Computed values

[HSE06] triclinic LaSeS5 (P1): calculated least direct gap = 1.36 eV, calculated band gap with spin-orbit coupling = 1.18 eV
[HSE06] trigonal Sr9Sn3O2 (P-3m1): calculated least direct gap = 0.34 eV, calculated band gap with spin-orbit coupling = 0.22 eV
[r²SCANh] α-PbO2 (Pbcn): calculated least direct gap = 0.22 eV, density = 9.82 g/cm³, energy above competing phases = -35 meV/atom [expt.: density = 9.75 g/cm³ (α (columbite type))]
[HSE06] triclinic CoMo3Sb4O4F36 (P1): calculated least direct gap = 2.94 eV
[HSE06+D3] Pb4SnTeS4 (R3m): calculated least direct gap = 0.45 eV, calculated band gap with spin-orbit coupling = 0.00 eV, density = 7.63 g/cm³, energy above competing phases = 38 meV/atom
[HSE06] monoclinic CaGe4O9 (C2): calculated least direct gap = 5.18 eV, density = 4.63 g/cm³, energy above competing phases = 23 meV/atom [expt.: CaGe4O9 (hexagonal): density = 4.61 g/cm³]
[HSE06] Bi4O7 (P-1): calculated least direct gap = 2.29 eV, calculated band gap with spin-orbit coupling = 2.13 eV [expt.: band gap = 1.89 eV (optical gap quoted from earlier work), band gap = 1.82 eV (powder, UV-vis diffuse reflectance)]
[HSE06] Ba3In2O5F2 (I4/mmm): calculated least direct gap = 4.30 eV, calculated band gap with spin-orbit coupling = 3.22 eV
[HSE06] Ba(SCN)Cl (P21/m): calculated least direct gap = 5.38 eV
[HSE06] delafossite CuGaO2 (R-3m): calculated least direct gap = 3.79 eV, calculated band gap with spin-orbit coupling = 2.42 eV [expt.: band gap = 2.55 eV (powder, optical absorption); CuGaO2 (Pna21): band gap = 1.47 eV (powder, diffuse reflectance absorption edge)]
[HSE06] double perovskite Ba2HoSbO6 (remark: 4f levels left out): calculated least direct gap = 5.61 eV
[HSE06] orthorhombic Sc11Ga20WO48 (F222): calculated least direct gap = 1.27 eV
[r2SCAN] La3GaO6 (Cmc21): calculated least direct gap = 4.53 eV
[r²SCANh] rhombohedral MgSn(SO4)3 (R3), ISPIN = 1: calculated least direct gap = 5.06 eV, density = 3.16 g/cm³ [expt.: MgSn(SO4)3 (rhombohedral): density = 3.2 g/cm³]
[HSE06] cubic Ca6SiO8 (Fm-3m): calculated least direct gap = 4.52 eV
[r²SCAN+rVV10] monoclinic Ag2HgSnSe3S (Cm): calculated least direct gap = 0.12 eV
[HSE06] rhombohedral KTaCl6 (R-3): calculated least direct gap = 3.97 eV, calculated band gap with spin-orbit coupling = 3.86 eV
[HSE06+D3] monoclinic AgCdInS3 (Cm): calculated least direct gap = 1.32 eV, calculated band gap with spin-orbit coupling = 1.32 eV, density = 4.97 g/cm³, energy above competing phases = 16 meV/atom
[HSE06] tetragonal Bi2OSe2 (P4/nmm): calculated least direct gap = 1.16 eV
[HSE06+D3] orthorhombic ordered Mg0.25Cd0.75S (Pmn21): calculated least direct gap = 2.86 eV, calculated band gap with spin-orbit coupling = 2.84 eV, density = 4.27 g/cm³, energy above competing phases = 28 meV/atom
[HSE06] tetragonal CuMg3O4 (I4/mcm): calculated least direct gap = 2.61 eV
[HSE06] rhombohedral ZnIn4P4S (R3m): calculated least direct gap = 1.34 eV, calculated band gap with spin-orbit coupling = 1.30 eV
[HSE06] rhombohedral Bi2Se3 (R-3m): calculated least direct gap = 0.83 eV [expt.: band gap = 0.27 eV (tetradymite, 298 K)]
[HSE06] orthorhombic AgSbS (Pnma): calculated least direct gap = 0.86 eV
[HSE06] cubic PtGeTe (P213): calculated least direct gap = 0.87 eV, calculated band gap with spin-orbit coupling = 0.51 eV
[HSE06] ZnWO4 (P2/c): calculated least direct gap = 4.56 eV, calculated band gap with spin-orbit coupling = 4.52 eV, density = 7.85 g/cm³, energy above competing phases = 15 meV/atom [expt.: density = 7.872 g/cm³ (sanmartinite, X-ray density)]
[r²SCAN+rVV10] orthorhombic Rb3NbTe2Se2 (Pnma): calculated least direct gap = 1.75 eV, calculated band gap with spin-orbit coupling = 1.69 eV
[HSE06] tetragonal Cu2BeGeTe4 (I-4): calculated least direct gap = 1.11 eV, calculated band gap with spin-orbit coupling = 0.59 eV, density = 5.80 g/cm³, energy above competing phases = -8 meV/atom
[HSE06] CaSiO3 (P21/c): calculated least direct gap = 6.82 eV
[HSE06] scheelite-type BaMoO4 (I41/a): calculated least direct gap = 5.59 eV [expt.: optical gap = 4.47 eV (scheelite, powder, ball-milled 30 min at 850 rpm, crystallite size 27 nm, UV-Vis absorption)]
[HSE06] LiNbO3-type ZnGeO3: calculated least direct gap = 3.68 eV
[HSE06] rhombohedral La6WO12 (R-3): calculated least direct gap = 4.60 eV, calculated band gap with spin-orbit coupling = 4.46 eV